Computed values

[r²SCAN] As3Sb (Pm) (remark: doubtful: it relaxed to a cell whose proportions differ from the given one's by over 8%): volume = 25.4 Å³/atom
[r²SCAN] TaNbVN3 (P-6m2), P-6m2-ordered, unlike-pair fraction 14% (remark: doubtful: it includes the strain energy of another functional's geometry): energy relative to the P3m1 order = -0.182 meV/atom
[PBEsol+D3(BJ)] Al4TeSeS2 (P3m1), +1% uniaxial strain along [11-20]: calculated band gap = 0.15 eV
[PET-MAD-S 1.6 (machine-learned potential)] GeHf5N8 (Pm) (remark: without LO-TO splitting): highest zone-center phonon = 865 cm-1
[EAM (force field)] Fe4CoPt5 (P4/mmm), ε_[100] = -2.25%, uniaxial: energy relative to the unstrained cell = 3.459 meV/atom, uniaxial stress, positive in tension = -3.913 GPa
[r²SCAN+rVV10] half-Heusler TiCoAs (F-43m), at p = 10 GPa: lowest optical phonon at the zone centre (negative if imaginary) = 281.3 cm⁻¹
[GGA-PBE] HfC (P63mc): lattice constant a = 3.664 Å, lattice constant c = 10.82 Å, density = 10.06 g/cm³, mean distance to the nearest neighbour = 2.160 Å, shortest distance from C to its first shell of neighbours = 2.137 Å, longest distance from C to its first shell of neighbours = 2.205 Å [experimental value: HfC (Fm-3m): density 12.6 g/cm³ (theoretical density)]
[r²SCAN] WGeSi (I4mm), at p = 6 GPa (remark: without LO-TO splitting): highest zone-center phonon = 389 cm-1
[EAM (force field)] C15 ZrMo2 (Fd-3m), (001) biaxial strain, ε = +0.8%: volume = 18.2 Å³/atom [experimental value: unstrained ZrMo2 (Fd-3m): volume 18.15 Å³/atom (diffraction)]
[r²SCAN] Pt3GeSi (Cmcm): formation energy = -0.54 eV/atom
[HSE06@PBE] MgSn2O3, nanosheet, +4% uniaxial strain along the shortest lattice vector, other dimensions fixed: calculated smallest direct gap = 3.297 eV
[GGA-PBE] MgCdGa4O8 (F-43m), +2% biaxial strain in the (001) plane, other dimensions held: lowest optical phonon at the zone centre (negative if imaginary) = 116.1 cm⁻¹, mean electronic relative permittivity = 4.271, long-wavelength refractive index (mean over directions) = 2.067